| crystal | space group | system | experiment | theory | result |
|---|---|---|---|---|---|
| ordered Hf0.5Zr0.5N | I4_1/amd | - | - | PBEsol | density of states within about 0.2 eV of the Fermi level 0.299 states/eV per atom |
| lithium bismuthate | R-3 | - | - | PBEsol | hole mass (harmonic mean over directions) 2.832 m_e |
| NRe2 | P6_3/mmc | - | NRe2 (phase not stated): formation enthalpy 4.1 kJ/mol (298 K) | PBEsol | energy of formation -0.10 eV/atom |
| Sb6Se2Te7 | C2/m | - | - | PET-OMat-S+D3(BJ) (machine-learned potential) | volume 30.6 Å³/atom |
| MoSe4Ta | P-6m2 | neutral Mo on the Ta site (MoTa), relative to the pure elements, supercell of 24 atoms | - | PBE+D3(BJ) | defect formation energy 0.32 eV |
| lead metagermanate | R-3c | - | - | PBE | calculated gap between filled and empty levels 0.000 eV |
| (110) CaC2-type lanthanum dicarbide surface | - | 11.0 Å thick layer | - | r²SCAN | density of states within about 0.2 eV of the Fermi level 0.348 states/eV per atom |
| (010) C2GeSi2Sn surface | Cm | 5.2 Å thick layer | - | r²SCAN | work function 5.10 eV |
| B4V3 | Immm | - | formation enthalpy -486.6 kJ/mol (298 K) | PBEsol | energy of formation -0.86 eV/atom |
| NbO8TaTi2 | C2/m | - | - | LDA | largest spin moment on one atom 0.000 μB |
| (110) chalcopyrite zinc tin phosphide surface | I-42d | 8.0 Å thick layer | ZnSnP2 (I-42d): ionisation energy 5.2 eV | HSE06@PBE | ionization energy 5.60 eV |
| N8Pb3Si3 | C2 | - | - | PBE | calculated band gap 0.00 eV |